PW91 run on NbRuRhCo in Pmmm, orthorhombic, +4.5% equibiaxial strain in (001), other strain components zero finished: DOS within ~0.2 eV of E_F = 1.034 states/eV per atom, average Fermi velocity = 3.563 10⁵ m/s
PBE run on RuNiAl₄ in R3̄m, rhombohedral finished: DOS within ~0.2 eV of E_F = 0.560 states/eV per atom
PBE+SOC run on beta′-AgZn in Pm3̄m, cubic, [111] axis strained uniaxially by -1% finished: DOS within ~0.2 eV of E_F = 0.239 states/eV per atom, average Fermi velocity = 14.75 10⁵ m/s
PBE run on CaMnBi2 in P4/nmm, -3% biaxial strain in the (110) plane finished: DOS within ~0.2 eV of E_F = 0.371 states/eV per atom, largest single-site spin moment (m_max) = 3.605 μ_B; vs experiment: unstrained CaMnBi2 (P4/nmm): ordered moment 3.68 μB (single crystal, for Mn, 50 K, single-crystal neutron diffraction)
PBEsol run on V₂O₅ in Cmmm, orthorhombic finished: DOS within ~0.2 eV of E_F = 0.192 states/eV per atom
PBEsol run on Ag₃BO₃ in R32, rhombohedral, [0001] axis strained uniaxially by -1.2% (remark: doubtful: the average over energy may be far from the value at the Fermi level itself, and can even change the other way) finished: DOS within ~0.2 eV of E_F = 0.235 states/eV per atom
PBE run on AuAg₃ in R3̄m, rhombohedral finished: DOS within ~0.2 eV of E_F = 0.266 states/eV per atom, average Fermi velocity = 13.42 10⁵ m/s
r2SCAN run on NbWMo in P3m1, at 2 GPa finished: DOS within ~0.2 eV of E_F = 0.460 states/eV per atom, average Fermi velocity = 8.095 10⁵ m/s
rev-vdW-DF2 run on Li4Cu2AgAl in R-3m finished: DOS within ~0.2 eV of E_F = 0.353 states/eV per atom
r2SCAN run on Co₂PdSi₆ in P3̄m1, trigonal finished: DOS within ~0.2 eV of E_F = 0.233 states/eV per atom
AM05 run on TiMoCN in P3m1, +1% uniaxial strain along [1-100] finished: DOS within ~0.2 eV of E_F = 0.360 states/eV per atom, E(ε) − E(0) = 1.527 meV/atom, uniaxial stress (tension positive) = 4.729 GPa
PBEsol run on WZrSe₃Te in P3m1, trigonal finished: DOS within ~0.2 eV of E_F = 0.272 states/eV per atom
LAK run on CoCu in Pmm2, +1.5% biaxial strain in the (001) plane finished: DOS within ~0.2 eV of E_F = 0.621 states/eV per atom, spin polarisation near the Fermi level = -56.14 %, largest single-site spin moment (m_max) = 1.994 μ_B
PW91 run on fcc Ta finished: DOS within ~0.2 eV of E_F = 1.201 states/eV per atom, average Fermi velocity = 5.749 10⁵ m/s
PBEsol run on tetragonal CaSi₂, fixed LaSi₂ cell finished: DOS within ~0.2 eV of E_F = 0.283 states/eV per atom, direction-averaged Drude plasma frequency = 4.019 eV, Drude plasma frequency for light polarized in the basal plane = 4.405 eV, intraband plasma frequency ω_p (E ∥ c) = 3.108 eV, product of resistivity and electron mean free path, averaged over directions = 21.50 10⁻¹⁶ Ω m², ρλ figure of merit for basal-plane transport = 18.59 10⁻¹⁶ Ω m²
PBE run on BaTiGe in P4/nmm, +1.6% biaxial strain in the (001) plane finished: DOS within ~0.2 eV of E_F = 1.402 states/eV per atom, E(ε) − E(0) = 3.460 meV/atom, avg. in-plane stress (+ = tension) = 1.092 GPa
revPBE run on HfZrC₂ in R3̄m, rhombohedral, [0001]–[11̄00] shear strain: +5.4% finished: DOS within ~0.2 eV of E_F = 0.138 states/eV per atom
PBE run on SnReSe₄ in P6̄m2, hexagonal, -0.8% biaxial strain parallel to (0001) finished: DOS within ~0.2 eV of E_F = 0.588 states/eV per atom
PBEsol run on MnP-type FeAs (remark: doubtful) finished: DOS within ~0.2 eV of E_F = 0.342 states/eV per atom
PBE run on hcp La in P6₃/mmc, hexagonal, +3% equibiaxial strain in (0001), other strain components zero finished: DOS within ~0.2 eV of E_F = 2.165 states/eV per atom, E(ε) − E(0) = 12.47 meV/atom, avg. in-plane stress (+ = tension) = 1.617 GPa
PBEsol run on PdPtGeSi in Pm, monoclinic, +1.5% equibiaxial strain in (001), other strain components zero finished: DOS within ~0.2 eV of E_F = 0.255 states/eV per atom, E(ε) − E(0) = 7.155 meV/atom, avg. in-plane stress (+ = tension) = 5.051 GPa
r2SCAN+rVV10 run on monoclinic NbTe2 in C2/m finished: DOS within ~0.2 eV of E_F = 0.385 states/eV per atom
PBE+rVV10L run on TiNbO₄ in Cmmm, orthorhombic finished: DOS within ~0.2 eV of E_F = 0.578 states/eV per atom
PBE+D3(BJ) run on WReS3Te in P3m1 finished: DOS within ~0.2 eV of E_F = 0.348 states/eV per atom, Voigt–Reuss–Hill shear modulus = 41.43 GPa, VRH Young's modulus = 101.7 GPa, C11 = 209.6 GPa, C12 = 38.96 GPa, C13 = 19.39 GPa
LDA run on Ni₅In₄Sn in Cm, monoclinic finished: DOS within ~0.2 eV of E_F = 0.690 states/eV per atom
r2SCAN+rVV10 run on ZrMoN₂ in P3̄m1, trigonal, +3% biaxial strain parallel to (112̄0) finished: DOS within ~0.2 eV of E_F = 0.292 states/eV per atom
PBEsol run on W3Nb2 in I4/mmm finished: DOS within ~0.2 eV of E_F = 0.519 states/eV per atom, Voigt–Reuss–Hill shear modulus = 111.0 GPa, VRH Young's modulus = 292.1 GPa, C11 = 445.8 GPa, C12 = 179.8 GPa, C13 = 171.2 GPa
PBEsol run on HfZrVN₃ in I4mm, tetragonal finished: DOS within ~0.2 eV of E_F = 0.509 states/eV per atom, spin polarisation near the Fermi level = 28.03 %, direction-averaged Drude plasma frequency = 5.890 eV, Drude plasma frequency for light polarized in the basal plane = 6.947 eV, intraband plasma frequency ω_p (E ∥ c) = 2.745 eV, product of resistivity and electron mean free path, averaged over directions = 8.549 10⁻¹⁶ Ω m²
PBE run on GaBi in Pm-3m finished: DOS within ~0.2 eV of E_F = 0.560 states/eV per atom
LDA run on VPtSi in F4̄3m, cubic finished: DOS within ~0.2 eV of E_F = 0.863 states/eV per atom, average Fermi velocity = 1.746 10⁵ m/s, spin polarisation near the Fermi level = 86.31 %, largest single-site spin moment (m_max) = 0.909 μ_B
rVV10 run on MgGe₂WO₅ in P3m1, trigonal, P = 0.5 GPa (remark: doubtful) finished: DOS within ~0.2 eV of E_F = 0.321 states/eV per atom
PBE run on TaNbN in P3m1, trigonal finished: DOS within ~0.2 eV of E_F = 0.383 states/eV per atom, average Fermi velocity = 6.327 10⁵ m/s